- HfSn2S5Se, sheet, -2.4% biaxial strain in its plane: GGA-PBEsol electron affinity 5.40 eV
- Cu4In3GaO8 [P-3m1], -0.75% biaxial strain in the (0001) plane: GGA-PBEsol electron effective mass 0.47 m_0
- LiNaS₂ [P6₃/mmc, hexagonal], +1.6% strain along [1-100], no Poisson relaxation: GW (G0W0@PBEsol) calculated smallest valence-to-conduction band gap at the same k-point 2.415 eV
- zirconium(IV) oxide (ZrO₂) [Pca2₁, orthorhombic], (100) plane strained biaxially by -1%: DFT-LDA calculated band gap 3.72 eV; vs measured: ZrO2 (phase not stated): band gap = 5.8 eV (gate oxide)
- Ti₂CN [R-3m, rhombohedral]: PET-OMat-S (machine-learned potential) mean atomic volume 9.9 Å³ per atom
- rhombohedral divanadium trioxide, -2.4% strain applied along the [0001] axis: r2SCAN+rVV10 (remark: doubtful) near-Fermi-level density of states (DOS, window half-width ≈ 0.2 eV) 0.616 states/eV per atom, spin polarization near EF 90.55 %
- K2TaNbO6 [P4/mmm], +4.5% uniaxial strain along [100]: GGA-PBEsol mean atomic volume 13.1 Å³ per atom
- VTiO₄ [Pmn2₁, orthorhombic], biaxially strained by +1.5% in the (001) plane, cell otherwise fixed: PBE+U max. atomic spin moment ms 1.049 μB
- Sn2AsBr [Pmn21]: DFT-LDA (remark: doubtful: the gap is so narrow that the bands may be inverted) electron effective mass 0.20 m_0
- NbMo2S3Se3 [P3m1], +0.75% biaxial strain in the (0001) plane: DFT-LDA near-Fermi-level density of states (DOS, window half-width ≈ 0.2 eV) 0.297 states/eV per atom
- WSSe [P-6m2, hexagonal], (0001) plane strained biaxially by -3%: PBE+D3(BJ) lattice strain perpendicular to the (0001) planes 1.064 %
- AgAsO₂ [P4mm, tetragonal], at 1.5 gigapascals: GGA-PBE (remark: doubtful) near-Fermi-level density of states (DOS, window half-width ≈ 0.2 eV) 0.106 states/eV per atom
- Li₅In₃O₄ [C2/m, monoclinic]: SevenNet-0 (machine-learned potential) ΔHf -1.13 eV/atom
- LuTaO4 [P-4m2]: GGA-PBEsol (remark: doubtful) electron effective mass 0.65 m_0
- AlIn₃Y₂N₆ [Cm, monoclinic]: revTPSS electron effective mass 0.08 m_0
- Ta₂SiGe [Pmmm, orthorhombic], at 1.5 gigapascals: MACE-MPA-0 (machine-learned potential) mean atomic volume 16.2 Å³ per atom
- TiZrBa₂O₆ [Fm-3m, cubic]: GGA-PBEsol calculated band gap 2.27 eV; vs measured: TiZrBa2O6 (alloy, Pm-3m): band gap = 3.3 eV (diffuse reflectance)
- rocksalt lithium bromide [Fm-3m, cubic]: GW (G0W0@PBEsol) calculated band gap 7.24 eV; vs measured: band gap = 7.6 eV (rock salt, mostly low-temperature values)
- WHfO₅ [I4mm, tetragonal]: PW91 mean atomic volume 19.6 Å³ per atom
- luzonite-type GaIn₃As₄ [P-43m, cubic], -4.5% strain along [110], no Poisson relaxation: DFT-LDA strain energy Es 18.69 meV/atom, uniaxial stress σ (positive in tension) -5.326 GPa
- CoVSi [F-43m, cubic]: WC directional harmonic mean hole mass ⟨1/mh*⟩⁻¹ 0.673 m_0
- rock-salt ScN [Fm-3m], +1.2% uniaxial strain along [110]: GGA-PBEsol lowest q = 0 optical phonon frequency ν_opt (minus sign if imaginary) 283.8 cm⁻¹
- 6H-carborundum, (0001) plane strained biaxially by -1%: PET-OMat-S+D3(BJ) (machine-learned potential) mean atomic volume 10.1 Å³ per atom; vs measured: unstrained SiC (6-layer polytype, P63mc): volume = 10.36 Å³/atom (diffraction)
- NiRu3Al3 [Cm]: GGA-PBEsol ΔHf -0.43 eV/atom